Calculated properties

According to r²SCAN, TiSi3O8 [C2/m, no. 12] (remark: without LO-TO splitting) has an ω_max(Γ) of 912 1/cm.

At the HSE06 level, Ca4AsSbO [I4mm] (remark: without LO-TO splitting) shows an ω_max(Γ) of 371 1/cm.

At the SevenNet-0 (machine-learned potential) level, Ba2Au [Fm-3m, no. 225] (remark: without LO-TO splitting) shows an ω_max(Γ) of 67 1/cm.

According to PET-OMat-S (machine-learned potential), Ti2NbBi [P4/mmm, no. 123] (remark: without LO-TO splitting) has an ω_max(Γ) of 235 1/cm.

According to PBEsol, Pd3Cu2 [R-3m, no. 166] (8 GPa) (remark: without LO-TO splitting) has an ω_max(Γ) of 273 1/cm.

At the PET-MAD-S 1.6 (machine-learned potential) level, SnCGeSi5 [Pmm2] (+4.5% shear strain between [001] and [010]) (remark: without LO-TO splitting) shows an ω_max(Γ) of 676 1/cm.

At the GFN1-xTB (tight binding) level, wurtzite InN [P63mc] (-2.4% uniaxial strain along [11-20]) (remark: without LO-TO splitting) shows an ω_max(Γ) of 435 1/cm. When InN (F-43m) is measured, the highest zone-centre phonon is 457 cm⁻¹ (film, Raman scattering).

At the HSE06 level, K2VMnF6 [Fm-3m, no. 225] (remark: without LO-TO splitting) shows an ω_max(Γ) of 522 1/cm.